Computed values

Co2NiAl (P4/mmm), -1% [110] uniaxial strain | r2SCAN+rVV10 | net magnetization 0.78 μ_B/atom
TiMn2Ga (Fm-3m), (001) in-plane biaxial strain of +2.4%, no out-of-plane cell relaxation | MACE-MPA-0 (machine-learned potential) | lowest optical phonon frequency at Γ (imaginary shown as negative) 178.6 cm^-1
ordered BeHg2Te0.5Se2.5 (Cm) | DFT (PBEsol) | volume per atom 24.9 Å^3/atom
Sr2ZnAs2 (P3m1) | vdW-DF-cx | E_form -0.92 eV atom⁻¹
ordered In0.75Ga0.25Te0.5Se0.5 (R3m), sheared by +0.75% between the [1-100] and [11-20] axes | rVV10 | lowest optical phonon frequency at Γ (imaginary shown as negative) 18.46 cm^-1
NaLiGeF6 (P312) | PET-MAD-S 1.6 (machine-learned potential) | arithmetic mean of the Voigt and Reuss shear moduli 23.17 GPa | Hill-averaged Young's modulus 58.06 GPa | C11 83.31 GPa | C12 29.76 GPa | C13 21.45 GPa | C33 52.09 GPa
Sc3BiSeTe5 (Cm), (100) in-plane biaxial strain of +2%, no out-of-plane cell relaxation | rVV10 | E_strained − E_unstrained 6.818 meV/atom | mean in-plane stress σ∥ (positive = tensile) 1.681 GPa
PdPtAuCu2 (Cm), at 10 GPa | r2SCAN meta-GGA | volume per atom 13.6 Å^3/atom
AlAs (P42/mnm) | r2SCAN meta-GGA (remark: without LO-TO splitting) | highest optical phonon frequency at Γ 379 cm^-1; vs lab value: AlAs (zinc blende, F-43m): highest zone-centre phonon = 363 cm⁻¹ (Raman)
ScTiRe4 (F-43m) | HSE06 hybrid DFT | density of electronic states g(E) within roughly 0.4 eV on either side of the Fermi level 0.674 states/eV per atom
YIrCoO6 (P312) | HSE06 hybrid DFT (remark: not the ground state) | largest local magnetic moment (spin contribution) 1.175 Bohr magnetons
CaMg2Sb2 (P-3m1), +1.5% [11-20] uniaxial strain | SG4 | volume per atom 27.9 Å^3/atom; vs lab value: unstrained CaMg2Sb2 (P-3m1): volume = 28.51 Å³/atom (diffraction)
LaFClI (R3m) | DFT-LDA (remark: doubtful: it includes the strain energy of another functional's geometry) | E_form -3.00 eV atom⁻¹
IrRh (R-3m) | PET-OMAD-S (machine-learned potential) (remark: without LO-TO splitting) | highest optical phonon frequency at Γ 224 cm^-1
ordered CaSn0.5Ge0.5Te2 (P2/m) | r2SCAN meta-GGA | volume per atom 31.5 Å^3/atom
Hf3CuZn2 (P4/mmm) | DFT (PBEsol) (remark: without LO-TO splitting) | highest optical phonon frequency at Γ 174 cm^-1
Be3ZnS2Se2 (R3m), -4.5% biaxial strain in the (0001) plane | TM | volume per atom 15.7 Å^3/atom
LaCdAsO (P4/nmm) | r2SCAN meta-GGA | harmonic mean of the directional hole effective masses 0.358 mₑ
ordered NbS1.25Se0.75 (P3m1) | DFT-LDA | density of electronic states g(E) within roughly 0.4 eV on either side of the Fermi level 0.742 states/eV per atom
LiAg2Si (Fm-3m) | r2SCAN meta-GGA | E_form -0.07 eV atom⁻¹
PtRu3 (Pm-3m) | DFT (PBEsol) | density of electronic states g(E) within roughly 0.2 eV on either side of the Fermi level 0.992 states/eV per atom | mean magnitude of the group velocity on the Fermi surface 6.140 10⁵ m/s
CsAgTe (P6_3/mmc) | SevenNet-0 (machine-learned potential) | volume per atom 39.8 Å^3/atom
NiSc2SiO6 (R-3) | HSE06 hybrid DFT | ρ 4.600 g/cm³ | average distance from each atom to its closest neighbor 1.866 Å | lattice parameter a 5.183 Å | unit-cell parameter c 12.70 Å | average distance between Sc and its 3 nearest neighbours 2.041 Å
MgFeNi2C (P4/mmm), -1.5% uniaxial strain along [100] | MS-PBEl | net magnetization 0.36 μ_B/atom
Ir2ZnGa (P4/mmm) | r2SCAN+SOC | volume per atom 13.6 Å^3/atom
Hf2Zr4Ni3Ru3 (I4/mmm) | DFT (PBEsol) | theoretical band-gap energy 0.00 eV
HfCo2In (Fm-3m) | r2SCAN meta-GGA (remark: without LO-TO splitting) | highest optical phonon frequency at Γ 209 cm^-1
MgCdZnS3 (R3m), +1% [11-20] uniaxial strain | HSE06 hybrid DFT | theoretical band-gap energy 2.86 eV
bismuth selenide (P2_1/m) | DFT (PBEsol) | theoretical direct gap Eg,dir 0.717 eV; vs lab value: Bi2Se3 (tetradymite, R-3m): band gap = 0.27 eV (298 K)
Y2RuPdZn (Imm2), on the lattice of Y2RuNiZn | r2SCAN meta-GGA | lowest optical phonon frequency at Γ (imaginary shown as negative) 109.4 cm^-1
Pd3In (Pm-3m), +0.8% [110] uniaxial strain | r2SCAN meta-GGA | density of electronic states g(E) within roughly 0.2 eV on either side of the Fermi level 0.730 states/eV per atom | mean magnitude of the group velocity on the Fermi surface 3.860 10⁵ m/s | E_strained − E_unstrained 0.291 meV/atom | σ (uniaxial, tension positive) 0.782 GPa
Pt3Mg2Cu (P-3m1) | DFT (PBEsol) | lowest optical phonon frequency at Γ (imaginary shown as negative) 44.83 cm^-1